Calculated properties

Calculations on HfTi2TaSi8 [Pm, #6] with optB86b-vdW yield a density of states within about 0.4 eV of the Fermi level of 0.371 states/eV per atom. With DFT-LDA, we obtain for Co [Fm-3m, #225] a density of states within about 0.2 eV of the Fermi level of 1.231 states/eV per atom, a mean Fermi velocity of 3.522 10⁵ m/s, a spin polarisation near the Fermi level of -72.09 % and a largest spin moment on one atom of 1.621 μB. As measured, Co (cubic close-packed (fcc), nanocrystalline, Fm-3m) has an ordered moment of 1.8 μB (film, 21.6 nm, for Co, 300 K, SQUID magnetometry). Calculations on ZnWO4(001) surface [P2/c, #13] (9.9 Å film) with GGA-PBEsol yield a calculated band gap of 2.87 eV. Calculations on neutral V(Ag) in hexagonal close-packed Ag (36-atom cell) with SCC-DFTB (tight binding) yield a density of states within about 0.4 eV of the Fermi level of 0.350 states/eV per atom. With DFT-LDA, we obtain for Sn(Al) in tetragonal gamma-LiAlO2 (1 in 8) a calculated widest gap near the Fermi level of 2.878 eV and a calculated gap between filled and empty levels of 0.000 eV. With revPBE+D3(BJ), we obtain for neutral Sb(Al) (next to 1 As and 3 Sb) in ordered AlAs0.5Sb0.5 [R3m, #160] (28-atom cell, from the pure elements) (remark: doubtful: it includes the strain energy of another functional's geometry) a defect formation energy of 1.75 eV. Calculations on NiCuIn(11-20) surface [P3m1, #156] (8.4 Å film) with MACE-MPA-0 (machine-learned potential) yield a surface energy of 1.09 J/m². With GGA-PBE, we obtain for the (110) surface of TiSiGe [F222] (8.4 Å film) a calculated band gap of 0.00 eV. Calculations on InBi(100) surface [P4/nmm, #129] (7.4 Å film) with GGA-PBE yield a work function of 3.98 eV. Calculations on Ge(As) (site 1 of 2) in ordered GaP0.2As0.8 [Cm, #8] (1 in 12) with WC yield a calculated widest gap near the Fermi level of 0.513 eV and a calculated gap between filled and empty levels of 0.000 eV. Experiment gives undoped GaP0.2As0.8 (alloy, F-43m) a band gap of 1.62 eV (300 K). With GGA-PBEsol, we obtain for a neutral Zn vacancy (site 1 of 2) in MgBeZn2S4 [R3m] (32-atom cell) a mean outward shift of the defect site's first shell of neighbours of -0.086 Å and a largest shift of a host atom of 0.176 Å. Calculations on a (110) slab of tetrataenite (NiFe) (10.7 Å film) with rVV10 yield a work function of 4.85 eV.